Computed values

DFT-PBEsol run on beta-SrSi2 (I41/amd) finished: E_f = -0.4 eV per atom [experiment: formation enthalpy = -120.9 kJ/mol (298 K, Knudsen effusion mass spectrometry and weight loss)]
DFT-PBEsol run on InGaSbBi (#156), 3 + 3 superlattice finished: E_f = 0.0 eV per atom
DFT-PBEsol run on A15 Nb3In finished: E_f = 0.0 eV per atom
DFT-PBE run on AuPbO2 (#194) (remark: doubtful) finished: E_f = -0.6 eV per atom
DFT (LDA) run on ordered Ti3Al0.5In0.5C (#51), 2 + 2 superlattice (remark: doubtful: it includes the strain energy of another functional's geometry) finished: E_f = -0.7 eV per atom
DFT-PBE run on ordered TiTa0.5Nb0.5Ru2 (#123), 2 + 2 superlattice finished: E_f = -0.5 eV per atom
DFT (LDA) run on Mn2Cd2AsPI2 (#156), 1 + 1 superlattice (remark: doubtful: it includes the strain energy of another functional's geometry) finished: E_f = 0.1 eV per atom
DFT (LDA) run on ordered BeI0.5Br1.5 (#8) (remark: doubtful: it includes the strain energy of another functional's geometry) finished: E_f = -1.2 eV per atom
WC run on ScInAlN3 (Imm2) (remark: doubtful: it includes the strain energy of another functional's geometry) finished: E_f = -1.2 eV per atom
DFT-PBE run on ordered Mg0.5Cd0.5Se (#156) finished: E_f = -0.9 eV per atom
DFT-PBE run on cubic LaAlO3 (#221) (remark: doubtful: it includes the strain energy of another functional's geometry) finished: E_f = -3.3 eV per atom [experiment: LaAlO3 (perovskite, R-3c): formation enthalpy = -1801.6 kJ/mol (298 K)]
rev-vdW-DF2 run on Bi2Te3, atomically thin sheet (remark: doubtful: it includes the strain energy of another functional's geometry) finished: E_f = -0.2 eV per atom
WC run on ordered Sr0.5Ca0.5CoO2 (#123), 2 + 2 superlattice (remark: doubtful: it includes the strain energy of another functional's geometry) finished: E_f = -1.9 eV per atom
PET-OMAD-S (machine-learned potential) run on HgZnSiSe2S2 (#5), 1 + 1 superlattice finished: E_f = -0.5 eV per atom
PET-MAD-S 1.6 (machine-learned potential) run on LaYCF (#160), 1 + 1 superlattice finished: E_f = -1.8 eV per atom
DFT-PBE run on CoNiGe4 (#123) (remark: doubtful: it includes the strain energy of another functional's geometry) finished: E_f = -0.1 eV per atom
PET-OMat-S (machine-learned potential) run on WSeTe, sheet (remark: doubtful: it includes the strain energy of another functional's geometry) finished: E_f = -0.3 eV per atom
MACE-MPA-0 (machine-learned potential) run on Pb2Si2CGe3 (#25) finished: E_f = 0.3 eV per atom
MACE-MPA-0 (machine-learned potential) run on Mo4NiPtAg2 (#25), 2 + 2 superlattice finished: E_f = 0.2 eV per atom
DFT (LDA) run on WS2, sheet finished: E_f = -1.0 eV per atom
DFT-PBEsol run on NiPd (#187), 1 + 1 superlattice finished: E_f = 0.1 eV per atom
DFT-PBEsol run on VNbAsP (#44) finished: E_f = -0.8 eV per atom
DFT-PBEsol run on NaAgIn2Se4 (Pc), 2 + 2 superlattice finished: E_f = -0.6 eV per atom
SevenNet-l3i5 (machine-learned potential) run on ZrClF (#194) finished: E_f = -1.8 eV per atom